First-principles data

r²SCAN gives Mg3S3Se2Zn2 (space group R3m) (-0.75% strain applied along the [1-100] axis) an average volume per atom of 22.7 Å3/atom. AM05 gives GaHf4Pd (space group I422) an electronic DOS in a window of about ±0.2 eV centered on the Fermi energy of 0.979 states/eV per atom. PBEsol predicts that N8Sc5Y3 (space group R-3m) has an average volume per atom of 12.3 Å3/atom. PET-OMAD-S (machine-learned potential) predicts that MgSbS2Cl (space group C2/m) has a θD from the mean sound velocity of 296.8 K. HSE06 gives AuOScSe (space group Cmme) a CBM effective mass of 0.74 m_0. PBEsol gives CuLaOTe (space group P4/nmm) (remark: doubtful) a one-third of the trace of the high-frequency dielectric tensor of 9.347 and a n_avg (long-wavelength limit, mean over directions) of 3.057. r²SCAN predicts that wurtzite Si0.5Ge0.5 (space group P63mc) (at 3 GPa) has a unit cell dimension a of 3.860 Å, a length of lattice vector c of 6.382 Å, a mass per unit volume of 4.061 g/cm³, an average nearest-neighbor distance of 2.370 Å, a minimum first-shell coordination distance d_min of Si of 2.370 Å and a distance from silicon to the furthest atom in its first coordination sphere of 2.386 Å. HSE06 gives Cu3Au-type CdPt3 (at the lattice parameters of Pt3In) (remark: without LO-TO splitting) a top zone-centre optical mode of 188 cm⁻¹. PET-MAD-S 1.6 (machine-learned potential) predicts that Ba2I2O2Zn (space group C2/m) has an average volume per atom of 27.9 Å3/atom. r²SCAN gives CdMgSe2Te2Zn2 (space group C2) a one-third of the trace of the high-frequency dielectric tensor of 6.431 and a n_avg (long-wavelength limit, mean over directions) of 2.536. r²SCAN predicts that Al4LaRhSi2 (space group P4/mmm) has an electronic DOS in a window of about ±0.2 eV centered on the Fermi energy of 0.288 states/eV per atom. r²SCAN+SOC gives Al2As3In3P2 (space group R3m) (remark: doubtful: it includes the strain energy of another functional's geometry) a formation energy from the elements of -0.47 eV per atom. PBEsol predicts that Cu2Lu2S3Se3Sr2 (space group Cm) has a vL (polycrystal) of 3.991 km s⁻¹, a vt (polycrystal) of 2.226 km s⁻¹ and a θD from the mean sound velocity of 265.1 K. HISS gives Li2CdSnS4 (space group I-42m) a calculated direct gap Eg,dir of 3.601 eV and a direction-averaged hole mass mh (harmonic mean) of 0.598 m_0. In experiments on Li2CdSnS4 (Pmn21), the band gap is 3.26 eV (powder, diffuse reflectance). PET-MAD-S 1.6+D3(BJ) (machine-learned potential) gives AsPTe3 (space group Cm) an average volume per atom of 28.1 Å3/atom. r²SCAN predicts that ordered Cd0.25Mg0.75O (space group Cmmm) has a mass per unit volume of 5.004 g/cm³, an average nearest-neighbor distance of 2.131 Å, a unit cell dimension a of 6.186 Å, a unit cell dimension b of 8.718 Å, a length of lattice vector c of 3.068 Å and a mean distance d_avg of the 6 nearest atoms from the Cd site of 2.278 Å.